Calculated properties

## chalcopyrite CdSnP2 (space group I-42d)
RPBE results
unit cell dimension a: 6.045 Å
c lattice constant: 11.828 Å
experiment: a = 5.9 Å

## NaSmP2S6 (space group P21/c), on the r2SCAN structure
G0W0 from HSE06 results
remark: 4f levels left out
computed direct gap E<sub>g</sub>^dir: 4.77 eV

## GdIr2 (space group Fd-3m)
DFT-LDA results
mean atomic volume: 17.3 Å³ per atom
experiment: volume = 17.93 Å³/atom (diffraction)

## zinc-blende CdTe (space group No. 216)
HSEsol results
formation energy: -0.54 eV/atom
experiment: formation enthalpy = -92.5 kJ/mol (single crystal, 298 K)